Computed values

r²SCAN+SOC gives Sc2ZrAuCu2Al3 (Amm2) a heat of formation of -0.58 eV/atom.
AM05 predicts that orthorhombic Si₂Ti₃V (Cmmm) (remark: doubtful: it includes the strain energy of another functional's geometry) has a heat of formation of -0.60 eV/atom.
r2SCAN meta-GGA gives HgBeC4N4S4 (I-4) a crystal density of 2.708 g/cm³, an average nearest-neighbour interatomic distance of 1.437 angstrom, a cell parameter a of 10.62 angstrom and a mean bond length between the Be site and its 4 nearest neighbours of 1.683 angstrom.
GGA-PBEsol predicts that monoclinic Hg₃K₆O (C2/m) (at 2 GPa) (remark: without LO-TO splitting) has a top zone-centre optical mode of 300 cm⁻¹.
GGA-PBEsol gives B2 LuZn a resistivity ρ at 300 K of 27.5 μΩ·cm.
In the lab, unstrained VC0.5 (alloy, orthorhombic, Pbcn) shows a band gap of 0 eV (a metal, no gap). HISS gives trigonal CV₂ (P3̄m1) (-1.2% uniaxial strain along [11-20]) a computed bandgap energy of 0.00 eV.
MACE-MPA-0 (machine-learned potential) gives tetragonal Ni₂ScZr (P4/mmm) a minimum optical phonon frequency ω_min at the Γ point (imaginary modes negative) of 92.65 cm⁻¹.
PET-OMAD-S (machine-learned potential) gives rhombohedral Mg₄STe₃ (R3m) a heat of formation of -0.93 eV/atom.
Experimentally, TeZr (P-6m2) has a volume of 23.63 Å³/atom (diffraction). rMS-RPBEl gives WC-type TeZr a V/N of 23.9 Å³/atom.
r2SCAN meta-GGA gives hexagonal Hf₅O₆Zr (P6̄) a V/N of 12.5 Å³/atom.
optB88-vdW gives monoclinic Ga₄PSb₃ (Cm) (-2.4% biaxial strain in the (001) plane, other dimensions held) a density of states N(E) averaged over approximately EF ± 0.2 eV of 0.034 states/eV per atom.
TPSS gives hexagonal LiPSr (P6̄m2) a computed bandgap energy of 0.77 eV.
HSE12s gives cubic CrMoV₂ (F4̄3m) (-1.5% biaxial strain in the (001) plane) a density of states N(E) averaged over approximately EF ± 0.2 eV of 0.722 states/eV per atom, a Fermi velocity averaged over the Fermi surface of 5.740 10⁵ m/s, a strain energy Es of 5.633 meV per atom and an average in-plane stress (σxx + σyy)/2 (tensile > 0) of -5.883 GPa.
r2SCAN meta-GGA gives monoclinic AsCd₂Ge₂P₃ (C2) a minimum optical phonon frequency ω_min at the Γ point (imaginary modes negative) of 58.88 cm⁻¹.
r²SCAN+rVV10 gives tetragonal NiPd₂V (P4/mmm) (remark: doubtful: it includes the strain energy of another functional's geometry) a heat of formation of -0.09 eV/atom.
GGA-PBEsol predicts that rhombohedral CdCu₂Se₅Zn₂ (R3m) has a density of states N(E) averaged over approximately EF ± 0.2 eV of 0.480 states/eV per atom.